Calculated properties

zircon-type hafnium silicate, gap: HSE06, wavelength: 193, thickness: 500 by r2SCAN with independent particles and HSE06's gap, where absorption reaches 1 per μm (remark: by direct transitions alone, 0.39 eV above the indirect gap) => absorption onset (α = 1 μm⁻¹) 7.63 eV
double perovskite NaLa$_{2}$TaO$_{6}$ by DFT (r2SCAN) => net magnetic moment μ 0.00 μB per atom
orthorhombic Sc$_{2}$Mg$_{5}$In [Amm2, No. 38] by DFT (r2SCAN) => ΔE$_{f}$ -0.16 eV/atom
CrSi2-type tantalum digermanide by DFT-PBEsol => net magnetic moment μ 0.00 μB per atom
beta-GaS [P63/mmc] by vdW-DF3-opt2 => net magnetic moment μ 0.00 μB per atom
orthorhombic Li$_{3}$Ca$_{2}$ [Fdd2, No. 43], (111)-oriented surface by DFT (r2SCAN) (remark: on the Li2Ca side of (111), N next to Ca and Li, H to Ca) => r2SCAN activation energy for dissociation of adsorbed NH$_{3}$ 0.91 eV, DFT-r2SCAN reaction barrier for NH$_{3}$ dissociation starting from the free molecule and clean surface 0.10 eV, TS energy for NH$_{3}$ bond scission calculated with the r2SCAN meta-GGA 0.095 eV
trigonal Pd$_{2}$AuSn$_{2}$ [P3m1, No. 156], (11$\bar{2}$0)-oriented surface by the study of adsorption in the RPA (on RPBE's orbitals and structures) => RPA site-preference energy of CO (top minus best other site) -0.13 eV, ΔE$_{RPA}$ (top − best non-top site) for H adsorption 0.23 eV
orthorhombic CoPt$_{3}$O$_{6}$ [Cmmm, No. 65], (111)-oriented surface by r2SCAN+U+rVV10 => surface energy σ 2.09 J/m2
orthorhombic AlSn$_{7}$O$_{16}$ [Immm, No. 71], (100)-oriented surface by DFT (r2SCAN) => surface energy σ 1.06 J/m2
orthorhombic KCu$_{3}$O$_{4}$ [Cmmm, No. 65], (001)-oriented surface, slab: large by DFT (r2SCAN) => E$_{ad}$ of H using r²SCAN -0.84 eV
trigonal WSeS (tungsten sulfoselenide) [P$\bar{3}$m1, No. 164], neutral $\mathrm{V_{W}}$ center by r2SCAN+rVV10 => ΔM$_{tot}$ per vacancy 0.00 Bohr magnetons
TaW5 [Cmmm] by revTPSS => net magnetic moment μ 0.00 μB per atom
trigonal Li$_{2}$ReBr$_{6}$ [P$\bar{3}$1m, No. 162] by r2SCAN+rVV10 => net magnetic moment μ 0.00 μB per atom
monoclinic Cd$_{30}$OTe$_{24}$Se$_{6}$ [Cm, No. 8], spin-paired calculation by r2SCAN+rVV10 => calculated band-gap energy 0.64 eV
Hf3Si [P42/n], (101) surface by DFT (r2SCAN) => surface energy σ 2.09 J/m2
delafossite silver aluminate [R$\bar{3}$m, No. 166] by r2SCAN+rVV10 => calculated band-gap energy 1.87 eV [experiment: band gap = 3.2 eV (3-layer polytype, powder, diffuse reflectance)]
triclinic Na$_{2}$Zn$_{11}$Mo$_{12}$O$_{48}$ [P1, No. 1], neutral $\mathrm{V_{Zn}}$ center, at the Zn-rich extreme by r2SCAN+U => ΔE$_{f}$ 6.52 eV
Ta6W3Ru [P21/m], (10-2) surface by DFT (r2SCAN) => r2SCAN molecular adsorption energy of H$_{2}$O -0.87 eV
monoclinic SrSeO$_{4}$ (strontium selenate) [P2$_{1}$/c, No. 14], (001)-oriented surface by DFT (r2SCAN) => surface energy σ 0.42 J/m2
corundum-type Mg$_{4}$Nb$_{2}$O$_{9}$, $\mathrm{Mg_{i}}$ center by r2SCAN, against HSE06's band edges => donor CTL below the CB minimum 0.97 eV, acceptor energy level E$_{A}$ measured from the top of the valence band 4.62 eV, depth of the deepest CTL from the closest band edge 0.97 eV
LiLuF4 [I41/a] by PBEsol, at the ground state's structure => estimated depth of the Ce³⁺ 5d level below the conduction band edge 1.38 eV
perovskite YGaO$_{3}$ by r2SCAN+rVV10 => calculated band-gap energy 4.88 eV
ordered BeTe$_{0.75}$Se$_{0.25}$ [P$\bar{4}$m2, #115], substitutional Ag impurity at the Be site by the study of a defect (r2SCAN, against HSE06's band edges) => defect formation energy at mid-gap under the most favorable growth conditions 0.41 eV
cubic MgTe (magnesium telluride) [Fm$\bar{3}$m, No. 225] by HSEsol => calculated band-gap energy 1.08 eV [experiment: MgTe (F-43m): band gap = 3.6 eV]